DFT results

crystal	space group	method	volume [Å³ per atom]	expt.
ScH₆B	Pban, No. 50	GGA-PBE	7.3	-
MoLaO₃	Pnma, No. 62	r²SCAN+U	13.5	-
KNaB₂F₈	R3̄, No. 148	HSE	13.8	-
GaCuSi₂As₄	I4̄2m, No. 121	r²SCAN+rVV10	20.8	-
BaZnAs	Immm	r²SCAN	27.7	-
MnCuGe	P4/nmm	r²SCAN	14.4	-
NbO	P6₃/mmc, No. 194	GGA-PBE	11.0	NbO (Pm-3m): volume 12.44 Å³/atom (diffraction)
ZnRbP	P6₃/mmc, No. 194	LAK	26.7	-
Cs2Au3S2F	R-3m	GGA-PBE	32.9	-
CuScSi	P6̄2m, No. 189	GGA-PBE	15.7	-
CaCl₂O₈	C2/m, No. 12	r²SCAN	15.5	CaCl2O8 (Pbca): volume 13.46 Å³/atom (295 K, diffraction)
TiSi5O12	I222	r²SCAN	14.7	-